Calculated properties

Q: What does rVV10 give for W₃Te₂S₄ (P1, #1)?
A: The formation enthalpy is -0.6 eV per atom.

Task: estimate the DFT-HSE06 result for SrZnWO₅ (C2/c, #15).
Answer: formation enthalpy -2.3 eV per atom

Q: What does rVV10 give for Mg₃AlGaSe₆ (R3m, #160) (under uniaxial strain of +3% in the [1-100] direction) (remark: without LO-TO splitting)?
A: The highest Γ-point phonon frequency is 340 cm^-1.

Task: estimate the DFT-r2SCAN result for Y₂In (P6₃/mmc, #194) (under uniaxial strain of +2.4% in the [1-100] direction).
Answer: atomic volume 29 Å^3/atom
Experimentally, unstrained Y2In (P63/mmc) has a volume of 28.26 Å³/atom (diffraction).